Calculations on a sheet of VSe2 in P-3m1 (4 layers) with r²SCAN (remark: not the ground state) yield a net spin moment of 0.34 μB/atom.

With rev-vdW-DF2, we obtain for Fe_Pt (site 4 of 4) in trigonal ordered PtS0.75Se1.25 in P3m1 (1 in every 12 substituted) an electronic density of states near the Fermi level (within about 0.4 eV) of 0.278 states/eV per atom, a spin polarization near the Fermi level of -18.64 %, a net μ_spin per cell of 0.827 μB and a largest atomic spin magnetic moment of 0.764 μB.

Calculations on orthorhombic ordered AlP0.25As0.75 in Amm2 with GGA-PBEsol yield a formation enthalpy of -0.46 eV per atom.

With PBE+D4, we obtain for cubic ordered CdSe0.25S0.75 in P-43m a compression modulus of 55 GPa.

With GGA-PBE, we obtain for neutral V_Ti in cubic TiNbRu2 in Fm-3m (32 atoms per supercell) a mean outward relaxation of the nearest neighbours around the defect of -0.002 Å and a maximum atomic displacement in the host lattice of 0.074 Å.

With GGA-PBE, we obtain for MgSiO3 in C2/m a V/N of 9.4 Å^3/atom. When MgSiO3 (Pbca) is measured, the volume is 10.39 Å³/atom (diffraction).

Calculations on Ni2GeO4 in Fd-3m with GGA-PBEsol yield a lattice parameter a of 8.200 Å. Experiment gives it a = 8.2 Å (spinel).

Calculations on trigonal MoWS2Te2 in P3m1 with GGA-PBE yield a theoretical largest gap near EF of 0.385 eV and a theoretical HOMO-LUMO gap of 0.385 eV.

With PET-OMAD-S (machine-learned potential), we obtain for ZrTiGe2 in Amm2 a V/N of 17.1 Å^3/atom.

Calculations on a 2D slab of SiC with GFN1-xTB (tight binding) yield an average in-plane Young's modulus of the sheet of 124.5 N/m.

Calculations on neutral Ti_Ta in cubic TiTaRe2 in Fm-3m (32 atoms per supercell, pure elements as reference) with r²SCAN yield a formation energy of 0.23 eV.

Calculations on monoclinic YAl4N5 in C2/m with GGA-PBEsol yield a volumetric mass density of 4.583 g/cm3, a nearest-neighbor distance averaged over all atoms of 2.009 Å, a lattice parameter a of 9.862 Å, a lattice parameter b of 2.982 Å, a unit cell dimension c of 7.473 Å and a conventional unit cell angle β of 118.4 degrees.

Calculations on rhombohedral Sc2InGaO6 in R3 with GGA-PBEsol yield a VRH shear modulus G of 77.51 GPa, a Young's modulus (Voigt–Reuss–Hill average) of 204.0 GPa, a highest Γ-point phonon frequency of the simulation cell of 636.9 cm-1, a ΔE_mix vs. R-3 ScInO3 and R-3 ScGaO3 of 6.904 meV atom⁻¹, a ν (Hill average) of 0.316 and a speed of sound (longitudinal, polycrystalline) of 7.281 km/s.

With vdW-DF2, we obtain for tetragonal SnPb3Se2Te2 in I4/mmm (remark: doubtful: it includes the strain energy of another functional's geometry) a formation enthalpy of -0.32 eV per atom.

With GGA-PBEsol, we obtain for the (010) surface of Bi2Sb2SeTe5 in Cm (6.4 Å film) a nearest-neighbor distance averaged over all atoms of 2.858 Å, a slab thickness between the outermost nuclei of 5.734 Å and a minimum distance between any two atoms of 2.669 Å.

With PET-MAD-S 1.6 (machine-learned potential), we obtain for the (10-10) surface of AlCu in R-3m (6.4 Å film) a surface energy of 1.20 J m⁻².

With GGA-PBEsol, we obtain for alpha-quartz GeO2(0001) surface in P3_121 (9.5 Å slab) an ionisation energy of 8.23 eV.

Calculations on Sb_Se (next to 1 Hg and 3 Mg) in trigonal ordered Mg0.5Hg0.5Se in P3m1 (Sb doping level: 12.5%) with r²SCAN yield a lattice parameter a of 4.335 Å, a unit cell dimension c of 7.067 Å, a mean dopant-site bond length (CN = 4) of 2.762 Å and a change in average atomic volume of 3.113 %.

Calculations on monoclinic Si4C3Ge in Pm with GGA-PBE yield an electronic density of states near the Fermi level (within about 0.4 eV) of 0.122 states/eV per atom.

With GGA-PBEsol, we obtain for monoclinic MgCd4HgSeS5 in Cm a V/N of 25.1 Å^3/atom.

With GGA-PBEsol, we obtain for rhombohedral FePd(11-20) surface in R-3m (5.3 Å slab) a surface energy of 2.02 J m⁻².

With GGA-PBE, we obtain for tetragonal NbP in I4_1md a V/N of 16.0 Å^3/atom.

With GGA-PBEsol, we obtain for fcc Tc an electronic density of states near the Fermi level (within about 0.4 eV) of 1.076 states/eV per atom, a ħω_p (directional average) of 10.65 eV and an orientation-averaged ρλ product of 3.429 10⁻¹⁶ Ω m².

With AM05, we obtain for Zr2CS MAX phase an electronic density of states near the Fermi level (within about 0.4 eV) of 0.236 states/eV per atom.

Calculations on tetragonal ordered Ge2.5Si0.5N4 in I-4 with GGA-PBEsol yield a lattice parameter a of 6.773 Å and a unit cell dimension c of 6.714 Å.

With GGA-PBE, we obtain for a 2D slab of ordered ZrS1.5Te0.5 (remark: doubtful) an electronic density of states near the Fermi level (within about 0.4 eV) of 0.147 states/eV per atom.

Calculations on Ge_P in tetragonal Li2GaPTe in P4/mmm (1 in every 5 substituted) with GGA-PBEsol (remark: doubtful) yield a substitution energy of 1.05 eV.

Calculations on MgSc4In2HfO12 in C2 with MACE-MPA-0+D3(BJ) (machine-learned potential) yield a VRH shear modulus G of 23.72 GPa, a Young's modulus (Voigt–Reuss–Hill average) of 66.43 GPa, a highest Γ-point phonon frequency of the simulation cell of 756.2 cm-1, a ν (Hill average) of 0.400, a speed of sound (longitudinal, polycrystalline) of 5.498 km/s and a S-wave velocity of the polycrystalline material of 2.243 km/s.

Calculations on vacancy-ordered double perovskite Rb2PdCl6(111) surface in Fm-3m (22.7 Å slab) with GGA-PBEsol yield an ionisation energy of 6.66 eV.

With GGA-PBE, we obtain for tetragonal Co3Ag3Sb2 in P4mm an electronic density of states near the Fermi level (within about 0.4 eV) of 0.866 states/eV per atom, a spin polarization near the Fermi level of -46.84 % and a largest atomic spin magnetic moment of 1.589 μB.

With HSE06@PBE, we obtain for Se in P3121 a theoretical largest gap near EF of 1.020 eV and a theoretical HOMO-LUMO gap of 1.020 eV. Experiment gives Se (P3121) a band gap of 1.74 eV (hexagonal, 300 K).

With GGA-PBEsol, we obtain for delta′-NbN(10-10) surface in P6_3/mmc (10.2 Å slab) an electronic density of states near the Fermi level (within about 0.2 eV) of 0.500 states/eV per atom.